DFT results

According to r2SCAN+rVV10, rocksalt MgO with 4 Mg replaced by Be in a supercell of 16 formula units ((111) epilayer with +2% biaxial strain, single SQS realization, P1 symmetry, pseudocubic lattice constants a ≤ b ≤ c) (remark: not checked against measurements; for one orientation of the dopants) has a lattice constant a of 4.189 Å, a lattice constant b of 4.203 Å, a lattice constant c of 4.223 Å, a volume per formula unit of 18.55 Å³ and a largest deviation of a cell angle from 90° of 2.5 degrees. According to r2SCAN+rVV10, Hf-doped SrTiO3 perovskite (6 Hf replacing Ti per 8 f.u.) (single quasirandom supercell with P21 symmetry at zero stress, pseudocubic axes a, b, c from shortest to longest) (remark: not checked against measurements) has a lattice constant a of 4.032 Å, a lattice constant b of 4.035 Å, a lattice constant c of 4.039 Å, a volume per formula unit of 65.71 Å³ and a mean bond angle at the anions that join octahedra of 160.8 degrees. According to r²SCAN, Au4Ca3 (R-3, rhombohedral) has a lattice constant a (hexagonal axes) of 13.780 Å and a lattice constant c (hexagonal axes) of 5.918 Å. At the r²SCAN level, Ga-substituted Al0.67Sc0.33N in the layered hexagonal phase, kept flat, with Ga at 16.7% cation-site occupancy (in-plane lattice fixed to that of wurtzite (0001) at +1% biaxial strain, one Al24Sc16Ga8N48 special quasirandom structure) (remark: not checked against measurements) shows a lattice constant a of 3.305 Å and a lattice constant c of 4.540 Å. At the PBEsol level, w-GaN:Sc with Sc at 16.7% of cation sites ((0001)-oriented film at -3% biaxial strain, single Ga40Sc8N48 special quasirandom structure) (remark: not checked against measurements) shows a lattice constant a of 3.141 Å and a lattice constant c of 5.318 Å. According to PBEsol, Sr5Ti4O13 in the Ruddlesden-Popper structure ((001) film clamped to the lattice of SrRuO3, space group Cc, the ideal Ruddlesden-Popper cell's axes a ≤ b) (remark: not checked against measurements; its symmetry isn't settled) has a lattice constant a of 3.900 Å, a lattice constant b of 3.900 Å, a lattice constant c of 35.733 Å, a volume per formula unit of 271.76 Å³ and a mean bond angle at the anions that join octahedra of 174.8 degrees. According to r2SCAN+rVV10, polar orthorhombic (space group No. 29) HfO2 co-substituted with Y (12.5% of cation sites) and Ge (6.25% of cation sites) plus compensating O-site vacancies (3.12% of O sites) (0 GPa, Hf26Y4Ge2O62 quasirandom supercell, single configuration) (remark: not checked against measurements) has a lattice constant a of 5.230 Å, a lattice constant b of 5.064 Å and a lattice constant c of 5.093 Å. According to r²SCAN, polar orthorhombic (Pca21) Hf0.5Zr0.5O2 with Eu on 6.25% of the cation sites and compensating vacancies on 1.56% of the O sites (stress-free, one quasi-random Hf15Zr15Eu2O63 cell) (remark: not checked against measurements) has a lattice constant a of 5.286 Å, a lattice constant b of 5.072 Å and a lattice constant c of 5.111 Å. According to RPBE, ruthenium aluminide (RuAl) (Pm-3m, cubic) (held under 8 GPa hydrostatic compression) has a lattice constant a of 2.982 Å. As measured, RuAl (Pm-3m) at ambient pressure has a = 2.992 Å (diffraction). According to HSE06, La:ZrO2 (polar Pca2_1, 12.5% cation substitution, adjacent cation planes ⊥ a filled in sequence, compensating vacancies on 3.12% of O sites) (relaxed lattice, Zr28La4O62 simulation cell) (remark: not checked against measurements; the polar phase is strongly distorted; a more distorted form of the stress-free polar phase is lower) has a lattice constant a of 5.313 Å, a lattice constant b of 5.149 Å and a lattice constant c of 5.147 Å. At the PBEsol level, TiO2 in its anatase form ((001) film, -0.5% epitaxial strain, I41/amd phase, ideal anatase axes, a ≤ b) (remark: not checked against measurements) shows a lattice constant a of 3.751 Å, a lattice constant b of 3.751 Å, a lattice constant c of 9.628 Å and a volume per formula unit of 33.86 Å³. According to PBEsol, vacancy-compensated Gd-doped Pca2₁ HfO2, Gd on 6.25% of cation sites and vacancies on 1.56% of O sites ((111)-oriented film at -2% biaxial strain, single Hf30Gd2O63 special quasirandom structure) (remark: not checked against measurements) has a lattice constant a of 5.197 Å, a lattice constant b of 5.003 Å and a lattice constant c of 5.054 Å. At the LDA level, w-AlN with 16.7% B on the cation sublattice, ordered as complete columns parallel to c (relaxed lattice, Al40B8N48 simulation cell) (remark: not checked against measurements) shows a lattice constant a of 3.006 Å and a lattice constant c of 4.787 Å. At the r²SCAN level, Sn4Pd (Ccce, orthorhombic) (axis convention c < a < b) shows a lattice constant a of 6.484 Å, a lattice constant b of 11.571 Å and a lattice constant c of 6.433 Å. In the lab, Sn4Pd (Ccce) shows a = 6.441 Å (298 K, Bond X-ray diffractometry, on the paper's own axes). According to PBEsol, Li2PdSb (F-43m) has a lattice constant a of 6.294 Å. According to r²SCAN, wz-AlN:Zn,Ti with 8.33% Zn and 8.33% Ti as percentages of all cation sites ((0001)-oriented film at 0% biaxial strain, single Al40Zn4Ti4N48 special quasirandom structure) (remark: not checked against measurements) has a lattice constant a of 3.141 Å and a lattice constant c of 4.996 Å.